Calculated properties

Crystal  Symmetry  Case  Functional  Remark  Result  measured
Mg3CdS4  P-4m2  -  PBE0-1/3  -  computed Eg (direct) 4.953 eV  -
Ag2CdS4  I4_1/a  -  PBE0  -  computed Eg (direct) 1.296 eV  -
GaAl2N3  Cc  -  HSE06  -  computed Eg (direct) 4.661 eV  GaAl2N3 (alloy, P63mc): band gap 4.87 eV (film, optical transmittance and reflectance)
GaBP2  R3m  -  GW (G₀W₀@r²SCAN)  -  computed Eg (direct) 2.140 eV  -
RbCdSb  P6_3/mmc  at the lattice parameters of CsCdSb  HSE06  -  computed Eg (direct) 0.483 eV  -
ordered Cd0.4Mg0.6S0.4Te0.6  R3m  -  HISS  -  computed Eg (direct) 1.833 eV  -
GaAl2B2N5  R3m  -2.25% biaxial strain in the (0001) plane, other dimensions held  r²SCANh  -  computed Eg (direct) 4.939 eV  -
KICl  Cm  -  HISS  -  computed Eg (direct) 3.474 eV; modulus of rigidity (Hill average) 2.65 GPa; aggregate Young's modulus Y (VRH) 7.19 GPa; polycrystalline Poisson's ratio ν (Hill average) 0.358; polycrystalline longitudinal sound velocity 2.127 km s⁻¹; transverse elastic wave velocity in the polycrystal 0.999 km s⁻¹  -
ordered Cs0.5Na0.5HI2  I422  -  TPSSh  -  computed Eg (direct) 3.879 eV  -
zinc blende Si0.5Ge0.5  -  -  HSE06  -  computed Eg (direct) 2.613 eV  -
zinc blende beryllium sulphide  F-43m  (001)-plane biaxial strain: -3%  HSE06  -  computed Eg (direct) 6.796 eV  -
zinc blende Sn0.5Ge0.5  -  (001) plane strained biaxially by +4.5%, remaining dimensions unchanged  HSE06  doubtful  computed Eg (direct) 0.301 eV  -